## Ta2W2C3Si (C2/m), (010) surface, 6.1 Å film
HSE12s results
density of states N(E) averaged over approximately E$_F$ ± 0.2 eV: 0.333 states/eV per atom

## LuCoH3 (Cmcm)
HSE results
density of states N(E) averaged over approximately E$_F$ ± 0.2 eV: 0.089 states/eV per atom

## tetragonal PrMnSi (P4/nmm)
v2-sregTM results
density of states N(E) averaged over approximately E$_F$ ± 0.2 eV: 1.087 states/eV per atom
spin polarization ratio near the Fermi energy: 40.00 %
maximum atom-resolved spin moment: 2.033 Bohr magnetons
measured: PrMnSi (Pmmn): ordered moment = 2.86 μB (for Mn, 2 K, neutron powder diffraction)

## (110)-oriented tetragonal Ta$_5$Ru surface (P4/mmm), 11.3 Å thick film
r2SCAN+SOC results
density of states N(E) averaged over approximately E$_F$ ± 0.2 eV: 0.902 states/eV per atom

## orthorhombic La$_2$IrPd (Amm2)
optB88-vdW results
density of states N(E) averaged over approximately E$_F$ ± 0.2 eV: 0.578 states/eV per atom
average band velocity magnitude at E$_F$: 5.090 10⁵ m/s

## La2Ru2Al (Immm), (100) surface, 6.0 Å film
r2SCAN+SOC results
remark: doubtful
density of states N(E) averaged over approximately E$_F$ ± 0.2 eV: 0.638 states/eV per atom

## YIrGe (Pnma), (110) surface, 7.2 Å film
GGA-PBEsol results
density of states N(E) averaged over approximately E$_F$ ± 0.2 eV: 0.764 states/eV per atom

## (001)-oriented monoclinic Pd$_2$Au$_2$Ag$_3$ surface (C2/m), 12.5 Å thick film
vdW-DF-C09 results
density of states N(E) averaged over approximately E$_F$ ± 0.2 eV: 0.281 states/eV per atom

## Y$_2$C electride (R$\bar{3}$m)
WC results
density of states N(E) averaged over approximately E$_F$ ± 0.2 eV: 0.944 states/eV per atom
average band velocity magnitude at E$_F$: 2.165 10⁵ m/s

## MgZr$_2$Au$_3$, (101) film, thickness ≈ 12 Å, indexed as {301} in the underlying tetragonal cell, Hg substituted for the outermost Au
vdW-DF-C09 results
density of states N(E) averaged over approximately E$_F$ ± 0.2 eV: 0.805 states/eV per atom

## (10$\bar{1}$1)-oriented rhombohedral CoCu surface (R$\bar{3}$m), 6.4 Å thick film
HSE results
remark: doubtful: the cells may be in different spin or electronic states, so their differences needn't come from the stated change
density of states N(E) averaged over approximately E$_F$ ± 0.2 eV: 0.283 states/eV per atom
spin polarization ratio near the Fermi energy: -13.53 %

## rhombohedral Ba$_2$PtAl$_2$ (R$\bar{3}$m)
r²SCAN results
density of states N(E) averaged over approximately E$_F$ ± 0.2 eV: 1.046 states/eV per atom

## tetragonal CeRuAsO (P4/nmm)
PBEsol+SOC results
density of states N(E) averaged over approximately E$_F$ ± 0.2 eV: 1.338 states/eV per atom
maximum atom-resolved spin moment: 0.488 Bohr magnetons
largest absolute orbital contribution to an atom's magnetic moment: 0.409 Bohr magnetons

## cubic Cs2WBr6(1 1 1) (Fm-3m), 12.2 Å slab
r2SCAN+rVV10 results
density of states N(E) averaged over approximately E$_F$ ± 0.2 eV: 1.454 states/eV per atom

## (10$\bar{1}$0)-oriented hexagonal Mg$_2$Si surface (P$\bar{6}$2m), 18.2 Å thick film
r2SCAN+rVV10 results
density of states N(E) averaged over approximately E$_F$ ± 0.2 eV: 0.183 states/eV per atom

## (110)-oriented orthorhombic Ti$_3$GaO surface (Cmcm), 8.9 Å thick film
HSE results
density of states N(E) averaged over approximately E$_F$ ± 0.2 eV: 0.580 states/eV per atom